LiCu2Sn (Pmmn), (001) surface; r2SCAN; surface energy γ: 0.75 J/m^2
CaSiTeO6 (P6322); r2SCAN; formation enthalpy: -2.30 eV/atom
DyGaSn (P63/mmc), (11-20) surface; r2SCAN; WF: 4.18 eV
CuGeAsSe (R3m); r2SCAN; atomic volume: 21.8 Å3/atom
HoIr3O6 (holmium iridium oxide) (C2/m), temperature: 300; HSE06; lattice thermal conductivity along the c axis at 300 K (BTE, HSE06): 9.90 W/(m·K)
Ga2S3 (gallium sulfide) (R-3m), (01-15) slab; r2SCAN+rVV10 (remark: perhaps lowered by a distortion); surface energy γ: 0.34 J/m^2
InS (indium sulfide) (C2/c); r2SCAN; atomic volume: 28.0 Å3/atom; vs experimental value: InS (Pnnm): volume = 23.29 Å³/atom (diffraction)
Rb3BSe3 (P63/m); HSE06; atomic volume: 38.2 Å3/atom